At the r2SCAN level, the Hg-Cu compound Hg2Cu3 (C2/m) (remark: without LO-TO splitting) shows a highest zone-center phonon frequency of 192 cm-1.
At the BEEF-vdW level, Ga3BN2P2 (P-4m2) shows a calculated smallest direct gap of 0.260 eV.
According to optB88-vdW, titanium molybdenum sulfide (TiMoS4) (R3m) has a density of states within about 0.2 eV of the Fermi level of 0.331 states/eV per atom.
At the PBEsol level, Ca2PdSn3 (Cm) shows a bulk modulus of 57 GPa.
At the HSE06 level, tantalum cobalt phosphide (TaCo2P2) (P-3m1) shows a lowest optical phonon at the zone centre (negative if imaginary) of 157.3 cm⁻¹.
According to r2SCAN, LaPO4 (I41/a) (on the lattice of LaAsO4) has a static dielectric constant of 23.5. As measured, unstrained LaPO4 (P21/c) has a static permittivity of 11.1 (ceramic, microwave frequency).
According to r2SCAN, the Co-Ni-Mn compound CoNi2Mn (R-3m) has a lowest optical phonon at the zone centre (negative if imaginary) of 46.99 cm⁻¹.
According to PBEsol, AlInPAs (P3m1) has a shear modulus (Hill average) of 34.24 GPa, a Young's modulus (Hill average) of 88.19 GPa, an elastic constant C11 of 119.0 GPa, an elastic constant C12 of 49.83 GPa and an elastic constant C13 of 36.32 GPa.
According to PET-OMat-S (machine-learned potential), cadmium cyanamide (I-42d) (remark: without LO-TO splitting) has a highest zone-center phonon frequency of 2058 cm-1.
According to PET-OMat-S (machine-learned potential), manganese bismuth iodide (Mn3BiI3) (Pm) (remark: not the ground state) has a shear modulus (Hill average) of 4.45 GPa, a Young's modulus (Hill average) of 12.07 GPa, a Poisson's ratio (Hill average) of 0.357, a longitudinal speed of sound in a polycrystal of 2.087 km/s, a transverse speed of sound in a polycrystal of 0.986 km/s and an elastic Debye temperature of 97.29 K.
According to r2SCAN, HfTiRuN3 (I4mm) (on the lattice of HfTiNbN3) has a density of states within about 0.2 eV of the Fermi level of 0.268 states/eV per atom, a Drude plasma energy (mean over directions) of 4.681 eV, a Drude plasma energy (in the basal plane) of 5.536 eV, a Drude plasma energy (along c) of 2.107 eV, a resistivity times mean free path, ρλ (mean over directions) of 14.89 10⁻¹⁶ Ω m² and a resistivity times mean free path, ρλ (in the basal plane) of 10.75 10⁻¹⁶ Ω m².
At the HSE06 level, Pt3InSb (P-6m2) shows a density of states within about 0.2 eV of the Fermi level of 0.348 states/eV per atom.
At the PBEsol level, RbAlSiO4 (I-4) shows a lowest optical phonon at the zone centre (negative if imaginary) of 37.08 cm⁻¹, a mean electronic relative permittivity of 2.406, a long-wavelength refractive index (mean over directions) of 1.551 and a birefringence (extraordinary less ordinary index) of -0.002. In experiments on RbAlSiO4 (isometric), the refractive index is 1.531 (at 589 nm).
At the PET-MAD-S 1.6 (machine-learned potential) level, Al4NPAs2 (P-42m) shows a volume of 18.4 Å³/atom.
At the PBEsol level, dihafnium nitride (P-3m1) shows a resistivity from phonons at 300 K (in the basal plane) of 46.63 μΩ cm, a resistivity from phonons at 300 K (along c) of 38.10 μΩ cm, an electron-phonon coupling constant λ of 0.649 and an electrons' mean free path at 300 K of 2.738 nm.
According to r²SCAN+rVV10, fluorite-type nickel disilicide has a density of states within about 0.2 eV of the Fermi level of 0.272 states/eV per atom, a mean Fermi velocity of 6.597 10⁵ m/s, a Drude plasma energy (mean over directions) of 5.361 eV and a resistivity times mean free path, ρλ (mean over directions) of 13.77 10⁻¹⁶ Ω m². In the lab, it shows a plasma energy of 4.6 eV.
At the vdW-DF3-opt2 level, indium aluminum phosphide (In2Al3P5) (I-4m2) (pressure: 1 GPa) shows a calculated band gap of 1.32 eV.
At the mBEEF level, Cd5Mg2Se2Te5 (R3m) (remark: doubtful: it includes the strain energy of another functional's geometry) shows a formation energy of -0.74 eV/atom.
According to optPBE-vdW, the Cd-Al compound Cd4Al (Immm) (remark: doubtful) has a density of states within about 0.2 eV of the Fermi level of 0.345 states/eV per atom.
At the r2SCAN level, sodium barium lanthanum chloride (NaBaLaCl6) (P3) shows a lowest optical phonon at the zone centre (negative if imaginary) of 68.02 cm⁻¹.
According to PBEsol, MgCd5S6 (Cm) (-3.6% biaxial strain in the (010) plane, other dimensions held) (remark: without LO-TO splitting) has a highest zone-center phonon frequency of 383 cm-1.
At the SevenNet-0 (machine-learned potential) level, Pb2MgSe2Te (Immm) shows a lowest optical phonon at the zone centre (negative if imaginary) of 38.96 cm⁻¹.
According to HSE06, the Ta-W-Rh compound Ta2WRh (Fm-3m) has a formation energy of -0.31 eV/atom.
At the r2SCAN level, Nb4B2SnAs (P-6m2) shows a phonon-limited resistivity at 300 K of 27.6 μΩ cm.
According to TASK, barium scandium silver oxide (Ba2ScAgO4) (P4/mmm) has a mean electron effective mass of 1.62 m_e.
At the PBEsol+DMFT level, scandium nickel silicide (Sc2Ni2Si) (Immm) shows a largest lasting moment of a d shell in the paramagnet of 0.034 μB, a largest instantaneous moment of a d shell of 0.990 μB and a mass enhancement of the quasiparticles of 1.065.
According to LDA, CaCdZn2Te4 (R3m) has a hole mass (harmonic mean over directions) of 0.361 m_e.
At the GW (G₀W₀@HSE06) level, Be2Mg2SSe3 (P3m1) shows a calculated smallest direct gap of 4.843 eV.
At the LDA level, the Hf-Mo-Ir compound Hf3MoIr2 (Cmmm) shows a calculated band gap of 0.00 eV.
According to PBEsol, magnesium zinc cadmium arsenide (Mg4ZnCdAs4) (Cm) has a transverse speed of sound in a polycrystal of 2.087 km/s and an elastic Debye temperature of 255.0 K.
At the BEEF-vdW level, WVSi2 (P-6m2) shows a formation energy of -0.15 eV/atom.
According to PET-OMAD-S (machine-learned potential), the Ta-Co compound Ta2Co (I4/mcm) has a volume of 15.1 Å³/atom. In experiments on it, the volume is 15.49 Å³/atom (diffraction).